Computed values

formula	symmetry	case	functional	remark	result	expt.
L12 TiPt3	Pm-3m	-	rSCAN	-	νH 0.305; aggregate compressional wave velocity VP 4.867 km s⁻¹; transverse acoustic velocity vT in polycrystalline form 2.579 km s⁻¹; Debye temperature (elastic) 347.2 K	-
rock-salt AgCl	Fm-3m	-	revPBE	-	νH 0.428; aggregate compressional wave velocity VP 2.787 km s⁻¹; transverse acoustic velocity vT in polycrystalline form 0.986 km s⁻¹; Debye temperature (elastic) 116.6 K	Poisson's ratio = 0.414 (isotropic average of measured elastic constants), longitudinal speed of sound = 3.132 km/s (rock salt, 293 K, Hill average of single-crystal constants, ultrasonic pulse), transverse speed of sound = 1.194 km/s (rock salt, 295 K, Hill average of single-crystal elastic constants, ultrasonic pulse), Debye temperature = 180 K
Lu3PbS4	Pm-3m	-	r2SCAN meta-GGA	-	νH 0.295; aggregate compressional wave velocity VP 4.158 km s⁻¹; transverse acoustic velocity vT in polycrystalline form 2.241 km s⁻¹; Debye temperature (elastic) 269.5 K	-
L12 Ni3Ge	Pm-3m	-	DFT (PBE)	-	νH 0.302; aggregate compressional wave velocity VP 5.805 km s⁻¹; transverse acoustic velocity vT in polycrystalline form 3.089 km s⁻¹; Debye temperature (elastic) 455.8 K	-
alpha-elemental tin	-	-	DFT (PBEsol)	-	νH 0.279; theoretical Vickers hardness (Hv, empirical model) 3.282 GPa; aggregate compressional wave velocity VP 3.550 km s⁻¹; transverse acoustic velocity vT in polycrystalline form 1.967 km s⁻¹; Debye temperature (elastic) 199.3 K	Debye temperature = 210 K (gray); Sn (I41/amd): Poisson's ratio = 0.36, Vickers hardness = 5 kgf/mm², or 0.049 GPa, longitudinal speed of sound = 3.32 km/s (298 K, rolled), transverse speed of sound = 1670 m/s (298 K, rolled)
β1-Cu3Al	-	-	DFT (PBE)	doubtful	νH 0.381	-
zinc-blende InP	F-43m	-	DFT (PBE)	-	νH 0.276; theoretical Vickers hardness (Hv, empirical model) 4.731 GPa; aggregate compressional wave velocity VP 4.704 km s⁻¹; transverse acoustic velocity vT in polycrystalline form 2.615 km s⁻¹; Debye temperature (elastic) 291.1 K	Poisson's ratio = 0.37 (zincblende, single crystal, 300 K, stress and strain within (111) plane, derived from measured elastic constants, ultrasound velocity), microindentation hardness = 4.3 GPa (300 K), longitudinal speed of sound = 5.13 km/s (zincblende, 300 K), transverse speed of sound = 3.1 km/s, Debye temperature = 321 K (zincblende, 0 K)
rock-salt BaO	Fm-3m	-	rSCAN	-	νH 0.279; aggregate compressional wave velocity VP 4.659 km s⁻¹; transverse acoustic velocity vT in polycrystalline form 2.579 km s⁻¹; Debye temperature (elastic) 307.5 K	Poisson's ratio = 0.282 (rock salt, 280 K, adiabatic, Hill average of single-crystal constants, ultrasonic pulse), longitudinal speed of sound = 4.489 km/s (rock salt, 280 K, adiabatic, Hill average of single-crystal constants, ultrasonic pulse), transverse speed of sound = 2.476 km/s (rock salt, 296 K, adiabatic, Hill average of single-crystal constants, ultrasonic pulse), Debye temperature = 370 K (rock salt, calorimetric, from very high temperature heat capacity)
rocksalt lead monoselenide	Fm-3m	-	r2SCAN meta-GGA	-	νH 0.261; aggregate compressional wave velocity VP 3.407 km s⁻¹; transverse acoustic velocity vT in polycrystalline form 1.937 km s⁻¹; Debye temperature (elastic) 208.1 K	Poisson's ratio = 0.27 (polycrystal, PECS sintered), longitudinal speed of sound = 3200 m/s, or 3.2 km/s (300 K, ultrasonic pulse-echo), transverse speed of sound = 1750 m/s, or 1.75 km/s (300 K, ultrasonic pulse-echo), Debye temperature = 138 K (200 K, calorimetric)
rocksalt gallium mononitride	Fm-3m	-	DFT-LDA	-	νH 0.218; aggregate compressional wave velocity VP 8.101 km s⁻¹; transverse acoustic velocity vT in polycrystalline form 4.866 km s⁻¹; Debye temperature (elastic) 762.0 K	GaN (P63mc): Poisson's ratio = 0.183 (298 K), longitudinal speed of sound = 7.8 km/s (from the single-crystal elastic constants), transverse speed of sound = 4.444 km/s (single crystal, average of measured single-crystal elastic constants), Debye temperature = 592 K (calorimetric, T→0 limit from published cryogenic heat capacities)
rocksalt indium mononitride	Fm-3m	-	r²SCAN+SOC	-	νH 0.255; aggregate compressional wave velocity VP 6.318 km s⁻¹; transverse acoustic velocity vT in polycrystalline form 3.622 km s⁻¹; Debye temperature (elastic) 514.6 K	InN (P63mc): Debye temperature = 660 K (calorimetric, fit over narrow temperature range, heat capacity Debye fit)
cesium hexabromostannate(IV)	Fm-3m	in the Cs2SnI6 lattice	DFT (PBE)	-	νH 0.292; aggregate compressional wave velocity VP 1.169 km s⁻¹; transverse acoustic velocity vT in polycrystalline form 0.634 km s⁻¹; Debye temperature (elastic) 58.36 K	-
Mg3GaAs	Pm-3m	-	DFT (PBE)	-	νH 0.327; aggregate compressional wave velocity VP 4.260 km s⁻¹; transverse acoustic velocity vT in polycrystalline form 2.162 km s⁻¹; Debye temperature (elastic) 244.4 K	-
SnOS	P2_13	-	DFT (PBEsol)	-	νH 0.417; aggregate compressional wave velocity VP 4.535 km s⁻¹; transverse acoustic velocity vT in polycrystalline form 1.710 km s⁻¹; Debye temperature (elastic) 227.1 K	-
sodalite-type Cd4Al6O12S	-	-	DFT (PBE)	-	νH 0.345; aggregate compressional wave velocity VP 6.062 km s⁻¹; transverse acoustic velocity vT in polycrystalline form 2.951 km s⁻¹; Debye temperature (elastic) 395.5 K	-
hafnium(IV) silicate	F-43m	-	DFT (PBEsol)	-	νH 0.408; aggregate compressional wave velocity VP 6.592 km s⁻¹; transverse acoustic velocity vT in polycrystalline form 2.597 km s⁻¹; Debye temperature (elastic) 307.6 K	-
CdSn3Te4	Pm-3m	-	DFT (PBE)	-	νH 0.263; aggregate compressional wave velocity VP 3.377 km s⁻¹; transverse acoustic velocity vT in polycrystalline form 1.915 km s⁻¹; Debye temperature (elastic) 200.1 K	-
sphalerite (zinc monosulfide)	-	-	DFT (PBEsol)	-	νH 0.309; aggregate compressional wave velocity VP 5.461 km s⁻¹; transverse acoustic velocity vT in polycrystalline form 2.870 km s⁻¹; Debye temperature (elastic) 356.7 K	Poisson's ratio = 0.29 (sphalerite, CVD material), longitudinal speed of sound = 5.4 km/s (from the elastic moduli and density), transverse speed of sound = 2.776 km/s (295 K, Voigt-Reuss-Hill average of measured elastic constants), Debye temperature = 315 K (zincblende)
CaCl2	Fm-3m	-	DFT (PBE)	-	νH 0.354; aggregate compressional wave velocity VP 4.825 km s⁻¹; transverse acoustic velocity vT in polycrystalline form 2.291 km s⁻¹; Debye temperature (elastic) 260.3 K	-
Ba	Im-3m	-	DFT-LDA	-	νH 0.141	Poisson's ratio = 0.28 (A2, 298 K)
TiNbCl6	Fm-3m	-	RPBE	-	νH 0.278; aggregate compressional wave velocity VP 5.720 km s⁻¹; transverse acoustic velocity vT in polycrystalline form 3.174 km s⁻¹; Debye temperature (elastic) 343.7 K	-
zinc telluride	F-43m	-	DFT (PBE)	-	νH 0.281; aggregate compressional wave velocity VP 3.683 km s⁻¹; transverse acoustic velocity vT in polycrystalline form 2.033 km s⁻¹; Debye temperature (elastic) 218.2 K	Poisson's ratio = 0.3 (isotropic average of measured elastic constants), longitudinal speed of sound = 3.8 km/s (298 K), Debye temperature = 223 K
rocksalt potassium bromide	-	-	DFT-LDA	-	νH 0.298; aggregate compressional wave velocity VP 3.333 km s⁻¹; transverse acoustic velocity vT in polycrystalline form 1.788 km s⁻¹; Debye temperature (elastic) 187.1 K	Poisson's ratio = 0.282 (isotropic average of measured elastic constants), longitudinal speed of sound = 3.051 km/s (rock salt, single crystal, 300 K, Hill average of single-crystal constants, ultrasonic pulse), transverse speed of sound = 1.695 km/s (isotropic speed), Debye temperature = 177 K (representative value)
yttrium palladium bismuthide	F-43m	in the YNiBi lattice	DFT (PBEsol)	-	νH 0.327; aggregate compressional wave velocity VP 4.624 km s⁻¹; transverse acoustic velocity vT in polycrystalline form 2.346 km s⁻¹; Debye temperature (elastic) 280.2 K	-